{"formula": "(110) ordered Ta₀.₅Nb₀.₅Se₄ surface", "sg": "P422", "case": "8.3 Å thick film", "xc": "DFT-PBEsol", "work function [eV]": 4.05}
{"formula": "(111) CaF₂ surface", "sg": "Fm-3m", "case": "15.7 Å thick film", "xc": "r2SCAN+D4", "ionization potential [eV]": 8.52, "observed": "CaF2 (Fm-3m): ionisation energy 11.96 eV (printed as work function, Fermi energy plus half the gap)"}
{"formula": "Ga₂AlBN₄", "sg": "Amm2", "xc": "r2SCAN+D3(BJ)", "remark": "doubtful: it includes the strain energy of another functional's geometry", "energy of mixing from AlB3N4 and AlGa3N4 in the Amm2 structure [meV/atom]": 148.1}
{"formula": "(100) GaIn₂As₃ surface", "sg": "I-4m2", "case": "4.2 Å thick film", "xc": "optB88-vdW", "electron affinity [eV]": 3.91}
{"formula": "AlSiGeTaO₈", "sg": "I-4m2", "xc": "SevenNet-0 (machine-learned potential)", "highest zone-centre vibration of the computed cell [cm⁻¹]": 1011}
{"formula": "cuprite (Cu₂O)", "xc": "PBE+U", "volume [Å³ per atom]": 13.6, "observed": "volume 12.97 Å³/atom (diffraction)"}
{"formula": "(010) GaIn₂AsSb₂ surface", "sg": "Imm2", "case": "20.2 Å thick film", "xc": "rVV10", "remark": "doubtful: it includes the strain energy of another functional's geometry", "surface energy [J/m²]": 0.53}
{"formula": "Ga₃Ge₂", "sg": "R-3m", "xc": "rev-vdW-DF2", "remark": "doubtful: it includes the strain energy of another functional's geometry", "formation energy [eV per atom]": 0.11}
{"formula": "CdZn4Se5", "sg": "R3m", "xc": "Stillinger-Weber (force field)", "volume [Å³ per atom]": 23.7}
{"formula": "(001) B20 NiSi surface", "case": "6.7 Å thick film", "xc": "DFT-r2SCAN", "remark": "doubtful: it includes the strain energy of another functional's geometry", "surface energy [J/m²]": 0.98}
{"formula": "ZrTi7N4", "sg": "Amm2", "case": "(010) surface, 10.5 Å film", "xc": "revPBE", "density of states within about 0.2 eV of the Fermi level [states/eV per atom]": 0.826}
{"formula": "InGa2AlSbAs3", "sg": "Cm", "xc": "DFT-r2SCAN", "formation energy [eV per atom]": -0.39}